Calculated properties

formula & symmetry & lab value & method & remark & bulk over shear modulus & longitudinal sound speed [km/s] & transverse sound speed [km/s] & mean sound speed [km/s] & Debye temperature [K] & minimum lattice thermal conductivity [W/(m K)] \\
\hline
CaLa2FeO6 & C2/m & - & r²SCAN+U & - & 2.72 & 5.82 & 2.89 & 3.25 & 407 & 1.1 \\
ordered Ba$_{0.5}$Sr$_{0.5}$Te & No. 166 & - & r²SCAN+rVV10 & - & 1.67 & 3.52 & 2.03 & 2.26 & 196 & 0.36 \\
Zr$_6$ZnAl & No. 123 & - & r2SCAN & metallic, and in good metals electrons carry most of the heat & 1.87 & 5.15 & 2.88 & 3.20 & 347 & 0.80 \\
Sr$_6$YRh(BO$_3$)$_6$ & No. 148 & - & r2SCAN & - & 1.91 & 5.89 & 3.27 & 3.64 & 470 & 1.3 \\
TaRuPt$_2$ & No. 123 & - & r2SCAN & metallic, and in good metals electrons carry most of the heat & 1.93 & 5.23 & 2.90 & 3.23 & 388 & 1.0 \\
Sc$_4$IrAl & No. 216 & - & r2SCAN & metallic, and in good metals electrons carry most of the heat & 2.49 & 5.00 & 2.56 & 2.86 & 309 & 0.74 \\
La$_5$Ga$_4$ & No. 12 & - & r2SCAN & metallic, and in good metals electrons carry most of the heat & 1.83 & 3.32 & 1.87 & 2.08 & 202 & 0.42 \\
half-Heusler HfRhAs & - & - & r2SCAN & - & 2.70 & 4.80 & 2.39 & 2.69 & 303 & 0.77 \\
Zn$_2$SiO$_4$ phase II & - & Zn2SiO4 (willemite, R-3): Debye temperature 815 K (298 K, calorimetric, effective value from heat capacity at room temperature) & r2SCAN & - & 3.20 & 6.73 & 3.16 & 3.56 & 472 & 1.4 \\
ScRh$_3$Ga$_2$ & No. 65 & - & r2SCAN & metallic, and in good metals electrons carry most of the heat & 2.53 & 5.50 & 2.80 & 3.14 & 384 & 1.0 \\
Y$_6$C$_2$NS$_3$ & No. 12 & - & r2SCAN & metallic, and in good metals electrons carry most of the heat & 1.41 & 6.74 & 4.07 & 4.50 & 506 & 1.2 \\
LiNbO$_3$ & No. 62 & LiNbO3 (R3c): longitudinal speed of sound 7.43 km/s (single crystal, 290 K, at 500 MHz, pulse echo), Debye temperature 503 K; LiNbO3 (trigonal, R3c): transverse speed of sound 3.777 km/s (single crystal, 293 K, Hill average of single-crystal constants, adiabatic, resonance) & r2SCAN & - & 1.12 & 7.38 & 4.71 & 5.17 & 702 & 1.9 \\
SrCuNiF$_6$ & No. 5 & - & r²SCAN+U & - & 2.95 & 4.95 & 2.39 & 2.69 & 332 & 0.93 \\
La$_3$Co$_2$Ge$_7$ & No. 65 & - & r2SCAN & metallic, and in good metals electrons carry most of the heat & 1.71 & 4.71 & 2.70 & 3.00 & 329 & 0.76 \\
Ca$_2$TaNbN$_4$ & No. 10 & - & r2SCAN & metallic, and in good metals electrons carry most of the heat & 1.37 & 7.65 & 4.65 & 5.14 & 667 & 1.8 \\
ordered Ta$_{0.25}$Nb$_{0.75}$Zn$_2$ & No. 156 & - & r2SCAN & metallic, and in good metals electrons carry most of the heat & 1.66 & 5.55 & 3.21 & 3.57 & 433 & 1.1 \\
CaMg$_5$Au$_6$ & No. 10 & - & r2SCAN & metallic, and in good metals electrons carry most of the heat & 2.98 & 3.44 & 1.66 & 1.86 & 210 & 0.54 \\
Sr4Pt3Cu & Pmm2 & - & r2SCAN & metallic, and in good metals electrons carry most of the heat & 2.03 & 3.23 & 1.76 & 1.97 & 196 & 0.42 \\
Re$_3$P$_4$ & No. 12 & - & r2SCAN & metallic, and in good metals electrons carry most of the heat & 1.30 & 5.95 & 3.66 & 4.04 & 493 & 1.2 \\
MnHfO3 & R-3 & - & r²SCAN+U & - & 2.76 & 5.58 & 2.76 & 3.09 & 400 & 1.2 \\
Zr$_2$Cu$_2$Ga$_3$ & No. 63 & - & r2SCAN & metallic, and in good metals electrons carry most of the heat & 1.70 & 5.55 & 3.19 & 3.54 & 415 & 1.0 \\
RuIn3 & P42/mnm & Debye temperature 258 K (single crystal, calorimetric, specific heat) & r2SCAN & - & 1.76 & 4.49 & 2.55 & 2.84 & 299 & 0.67 \\
HfTeSe4 & P2/m & - & r²SCAN+rVV10 & - & 1.53 & 3.05 & 1.80 & 2.00 & 199 & 0.41 \\
Sr$_2$HfMoO$_6$ & No. 14 & - & r²SCAN+U & - & 2.06 & 6.43 & 3.49 & 3.90 & 490 & 1.3 \\
Sr2Ag7Sn & P-4m2 & - & r2SCAN & metallic, and in good metals electrons carry most of the heat & 5.48 & 3.11 & 1.19 & 1.35 & 140 & 0.37 \\
SrPd4Au8 & I4/mmm & - & r2SCAN & metallic, and in good metals electrons carry most of the heat & 3.95 & 3.43 & 1.49 & 1.68 & 190 & 0.51 \\
KAs & No. 19 & - & r²SCAN+rVV10 & - & 2.13 & 3.25 & 1.75 & 1.95 & 186 & 0.38 \\
La$_3$MgAl$_2$ & No. 164 & - & r2SCAN & metallic, and in good metals electrons carry most of the heat & 1.60 & 4.13 & 2.41 & 2.67 & 260 & 0.53 \\
Rh$_5$PtZn$_6$ & No. 65 & - & r2SCAN & metallic, and in good metals electrons carry most of the heat & 2.35 & 5.20 & 2.71 & 3.03 & 380 & 1.0 \\
MnRu$_6$Ga$_5$ & No. 65 & - & r2SCAN & metallic, and in good metals electrons carry most of the heat & 2.02 & 5.97 & 3.26 & 3.64 & 456 & 1.2 \\
ZnBeTe$_2$ & No. 160 & - & r²SCAN+rVV10 & - & 1.76 & 4.26 & 2.42 & 2.69 & 273 & 0.59 \\
Zr$_2$IrPt$_3$Si$_4$ & No. 115 & - & r2SCAN & metallic, and in good metals electrons carry most of the heat & 2.15 & 5.46 & 2.92 & 3.26 & 386 & 0.99 \\